DFT results

MACE-MPA-0 (machine-learned potential) run on CHfNTi in I-4m2 finished: elastic constant C44 = 180.8 GPa, Poisson's ratio (Hill average) = 0.212, longitudinal speed of sound in a polycrystal = 7.482 km/s, transverse speed of sound in a polycrystal = 4.523 km/s, elastic Debye temperature = 668.4 K; vs measured: CHfNTi (alloy, Fm-3m): Poisson's ratio = 0.21 (sound velocity)
PBEsol run on AuCl2K in P63/mmc (remark: doubtful) finished: hole mass (harmonic mean over directions) = 2.053 m_e
PBEsol run on AlO3Y perovskite, P = 3 GPa finished: volume = 10 Å³/atom; vs measured: AlO3Y (P63/mmc) at ambient pressure: volume = 12.34 Å³/atom (diffraction)
PBEsol run on AsIn3NP in Imm2 finished: bulk modulus = 77 GPa
HSE06 run on Al3Sc2Zn in R-3m finished: energy of formation = -0.5 eV/atom
MACE-MPA-0 (machine-learned potential) run on NiAg2In in I4/mmm, on the lattice of AuAg2In finished: lowest optical phonon at the zone centre (negative if imaginary) = 36.47 cm⁻¹
r2SCAN run on AsCdInS in R3m, uniaxial strain ∥ [0001]: -0.75% finished: volume = 27 Å³/atom
PBEsol run on Na2Ga2Se3Te in C2, on the lattice of Ag2Ga2Se3Te (remark: without LO-TO splitting) finished: top optical phonon = 258 cm-1
r2SCAN run on Au2CsF8Rb in Imm2 finished: highest zone-centre vibration of the computed cell = 590.1 cm⁻¹
N12 run on CdHg4Se2Te3 in I-4m2 finished: energy of formation = -0.2 eV/atom
r2SCAN run on HgPbS3Te2Zn3 in Cm finished: energy of formation = -0.5 eV/atom
HSE06+D3 run on GeF4 in I-43m (remark: doubtful: two programs disagree under rVV10) finished: lattice constant a = 5.476 Å; vs measured: a = 5.485 Å (diffraction)